Simulation summary

Compound, Space group, Functional, K_0 [GPa], observed
zirconium zinc carbide (Zr2ZnC), P63/mmc, DFT-PBEsol, 116, -
ScZnPO, R-3m, MACE-MPA-0+D3(BJ) (machine-learned potential), 121, -
ScPdAg intermetallic, Cmcm, PET-MAD-S 1.6 (machine-learned potential), 97, -
Hg2Cd3SSe4, Imm2, Stillinger-Weber (force field), 54, -
Hf10ZnCd, I4/mmm, PET-OMat-S (machine-learned potential), 96, -
AgAuIn2, Amm2, DFT-PBEsol, 80, -
Na2CuBi intermetallic, Cmcm, DFT-r2SCAN, 25, -
ScRuPtSn intermetallic, I-4m2, DFT-PBEsol, 181, -
nickel gallium selenide (NiGa2Se4), P-42m, DFT-PBEsol, 44, -
ordered La2Se0.75S2.25, Pm, MACE-MPA-0+D3(BJ) (machine-learned potential), 73, -
ordered MgS0.5Se0.25Te0.25, Amm2, PET-OMat-S+D3(BJ) (machine-learned potential), 50, -
WIr intermetallic, P4/mmm, DFT-r2SCAN, 362, -
ZrWSSe3, P3m1, rVV10, 46, -
tin germanide (Sn3Ge4), R-3m, PET-OMAD-S (machine-learned potential), 51, -
Pd3Hf intermetallic, Pm-3m, DFT-r2SCAN, 200, -
rubidium zinc aluminum bromide (RbZnAlBr6), P312, PET-OMAD-S (machine-learned potential), 17, -
Sr2AuCu intermetallic, Fm-3m, DFT-HSE06, 31, -
lanthanum gold oxide (LaAuO), P4/nmm, DFT-PBEsol, 84, -
indium bismuth oxide (In3BiO7), Cmcm, SevenNet-0 (machine-learned potential), 152, -
TaVSiC3, P3m1, DFT-HSE06, 223, -
Nb2MoRu4Cu, P4/mmm, DFT-PBEsol, 263, -
WTaTiC3, P-6, PET-OMat-S (machine-learned potential), 277, -
Mn3MoCo4, I4/mmm, MACE-MPA-0 (machine-learned potential), 126, -
Ta3WCN3, Pm, DFT-PBEsol, 370, -
ordered Al0.25Ga0.75P0.75As0.25, Pm, PET-OMAD-S (machine-learned potential), 76, -
hexagonal OsB, -, DFT-PBEsol, 384, bulk modulus 431 GPa (powder)
La3AuCu2 intermetallic, P4/mmm, PET-OMAD-S (machine-learned potential), 65, -
Na2CdGeTe2Se2, C2, DFT-PBEsol, 28, -
V4Te7Se, P3m1, rVV10, 35, -
ordered CuHgGaTe0.5S2.5, P1, DFT-PBEsol, 69, -
TiMoRu3Ir3 intermetallic, P4mm, PET-OMat-S (machine-learned potential), 270, -
Ba2AgO2I, R-3m, DFT-PBEsol, 44, -